Computed values

Compound	Symmetry	System	Method	Remark	Result	measured
Ge2Na2O7Zr	No. 2	point defect S(O) (site 4 of 7), site fraction 1/14	GW (G0W0@r2SCAN)	-	theoretical widest band gap in the vicinity of the Fermi level 5.968 eV; theoretical HOMO-LUMO energy gap ΔE_HL 5.968 eV	-
Cl6In2NaSc	No. 146	point defect Mg(In) (site 2 of 2), site fraction 1/8	HISS	-	theoretical widest band gap in the vicinity of the Fermi level 3.904 eV; theoretical HOMO-LUMO energy gap ΔE_HL 0.102 eV; net spin magnetic moment per cell 1 Bohr magnetons; largest on-site spin moment 0.228 Bohr magnetons	-
Cu2ZnSiSe4	Pmn21	Ge substituting for Si, 1 in 4	DFT-HSE06	-	theoretical widest band gap in the vicinity of the Fermi level 1.458 eV; theoretical HOMO-LUMO energy gap ΔE_HL 1.458 eV	undoped Cu2ZnSiSe4 (wurtz-stannite, Pmn21): band gap = 2.2 eV (indirect, E parallel to c, extrapolated to 0 K)
Ga8P5As3	P3m1	Al substituting for Ga (site 2 of 8), 1 in 24	HSE12	-	theoretical widest band gap in the vicinity of the Fermi level 2.038 eV; theoretical HOMO-LUMO energy gap ΔE_HL 2.038 eV	-
As2Be	No. 15	point defect Sb(As) (site 2 of 5), site fraction 1/16	WC	-	theoretical widest band gap in the vicinity of the Fermi level 0.297 eV; theoretical HOMO-LUMO energy gap ΔE_HL 0.297 eV	-
zinc silicate-II	-	point defect Se(Zn), site fraction 1/12	HISS	-	theoretical widest band gap in the vicinity of the Fermi level 3.803 eV; theoretical HOMO-LUMO energy gap ΔE_HL 3.803 eV	undoped Zn2SiO4 (willemite, R-3): band gap = 5.4 eV
ordered Mg0.5Cd0.5S0.75Se0.25	No. 65	-	DFT-HSE06	-	theoretical widest band gap in the vicinity of the Fermi level 0.961 eV; theoretical HOMO-LUMO energy gap ΔE_HL 0.961 eV	-
MgO10P2Sb2	No. 1	-	N12-SX	-	theoretical widest band gap in the vicinity of the Fermi level 4.181 eV; theoretical HOMO-LUMO energy gap ΔE_HL 4.181 eV	-
ordered Cd0.75Zn0.25S0.75Se0.25	No. 38	-	r2SCAN+SOC	-	theoretical widest band gap in the vicinity of the Fermi level 1.244 eV; theoretical HOMO-LUMO energy gap ΔE_HL 1.244 eV	-
CuS3ScSn	No. 36	neutral point defect Vac(Sn), 36-atom host supercell	DFT-HSE06	-	theoretical widest band gap in the vicinity of the Fermi level 2.003 eV; theoretical HOMO-LUMO energy gap ΔE_HL 0.000 eV	-
S3SnZr	No. 62	-	DFT-PBEsol	-	theoretical widest band gap in the vicinity of the Fermi level 0.751 eV; theoretical HOMO-LUMO energy gap ΔE_HL 0.751 eV	band gap = 1.16 eV (powder, optical measurement)
SrHF (strontium hydride fluoride)	No. 129	point defect Br(F), site fraction 1/8	vdW-DF2	-	theoretical widest band gap in the vicinity of the Fermi level 2.944 eV; theoretical HOMO-LUMO energy gap ΔE_HL 2.944 eV	-
ClKMoO5P	No. 129	-	HISS	doubtful	theoretical widest band gap in the vicinity of the Fermi level 3.653 eV	-
GeO8TiZr2	No. 82	-	PBE0	-	theoretical widest band gap in the vicinity of the Fermi level 5.768 eV; theoretical HOMO-LUMO energy gap ΔE_HL 5.768 eV	-
AlCaF6In	No. 149	point defect Cu(Ca), site fraction 1/6	HSEsol	doubtful	theoretical widest band gap in the vicinity of the Fermi level 2.900 eV	-
K4RhO5	I4	Pd substituting for Rh, 1 in 4	HSE12	-	theoretical widest band gap in the vicinity of the Fermi level 1.973 eV; theoretical HOMO-LUMO energy gap ΔE_HL 1.973 eV; net spin magnetic moment per cell 11 Bohr magnetons; largest on-site spin moment 1.347 Bohr magnetons	-
MgCd3Se4	P3m1	Sb substituting for Se (site 1 of 4), 1 in 16	r2SCAN+D4	doubtful: the moment doesn't fit the electron count, so bands are partly filled on this k-mesh	theoretical widest band gap in the vicinity of the Fermi level 0.688 eV; theoretical HOMO-LUMO energy gap ΔE_HL 0.000 eV	-
chalcopyrite MgSiP2	I-42d	Re substituting for Mg, 6.25% Re	DFT-PBEsol	-	theoretical widest band gap in the vicinity of the Fermi level 0.396 eV; theoretical HOMO-LUMO energy gap ΔE_HL 0.000 eV	undoped MgSiP2 (chalcopyrite, I-42d): band gap = 2.34 eV (UV-vis-NIR transmittance)
ordered Mg0.25Zn0.75S0.5Se0.5	No. 156	-	DSH	-	theoretical widest band gap in the vicinity of the Fermi level 3.158 eV; theoretical HOMO-LUMO energy gap ΔE_HL 3.158 eV	-
MgCdZn4Te6	P1	neutral H interstitial, 36-atom cell	DFT-r2SCAN	-	theoretical widest band gap in the vicinity of the Fermi level 1.145 eV; theoretical HOMO-LUMO energy gap ΔE_HL 0.406 eV	-
Al2Cl8Ti	No. 15	point defect Nb(Ti), site fraction 1/4	DFT-r2SCAN	-	theoretical widest band gap in the vicinity of the Fermi level 1.117 eV; theoretical HOMO-LUMO energy gap ΔE_HL 1.117 eV	-
Ga2PbBr6	R3	Sn substituting for Ga (site 1 of 2), 1 in 8	rVV10	-	theoretical widest band gap in the vicinity of the Fermi level 1.529 eV; theoretical HOMO-LUMO energy gap ΔE_HL 0.246 eV	-
Ca3LiO6Sb	No. 167	point defect Ge(Sb), site fraction 1/4	DFT-PBEsol	-	theoretical widest band gap in the vicinity of the Fermi level 3.695 eV; theoretical HOMO-LUMO energy gap ΔE_HL 0.000 eV	-
Bi3Mg4Rb	No. 123	-	DFT-PBEsol	-	theoretical widest band gap in the vicinity of the Fermi level 0.439 eV; theoretical HOMO-LUMO energy gap ΔE_HL 0.439 eV	-
Cs4O4Rh	No. 12	point defect N(O), site fraction 1/16	DFT-r2SCAN	doubtful	theoretical widest band gap in the vicinity of the Fermi level 0.522 eV	-
lithium niobite (LiNbO2)	-	-	MGGAC	-	theoretical widest band gap in the vicinity of the Fermi level 1.994 eV; theoretical HOMO-LUMO energy gap ΔE_HL 1.994 eV	-
Cu3FS3Te	No. 160	neutral point defect Vac(S), 32-atom host supercell	DFT-HSE06	-	theoretical widest band gap in the vicinity of the Fermi level 1.009 eV; theoretical HOMO-LUMO energy gap ΔE_HL 1.009 eV	-
KMnF3 (potassium manganese fluoride)	No. 62	point defect Ni(Mn), site fraction 1/8	r2SCAN+rVV10	not the ground state	theoretical widest band gap in the vicinity of the Fermi level 1.258 eV; theoretical HOMO-LUMO energy gap ΔE_HL 1.258 eV	-
NaS7SiY3	No. 173	-	DFT-HSE06	-	theoretical widest band gap in the vicinity of the Fermi level 3.127 eV; theoretical HOMO-LUMO energy gap ΔE_HL 3.127 eV	-
ordered W0.5Mo0.5Se1.5Te0.5	No. 25	neutral point defect W(Mo) (site 1 of 2), 24-atom host supercell	DD-RSH-CAM	-	theoretical widest band gap in the vicinity of the Fermi level 1.031 eV; theoretical HOMO-LUMO energy gap ΔE_HL 1.031 eV	-
CsCdCl2Br	P4/mmm	S substituting for Cl, 1 in 12	HISS	doubtful	theoretical widest band gap in the vicinity of the Fermi level 2.681 eV	-
GaAlAs2	P3m1	Sn substituting for Al (site 3 of 3), 1 in 9	DFT (LDA)	doubtful	theoretical widest band gap in the vicinity of the Fermi level 0.570 eV	-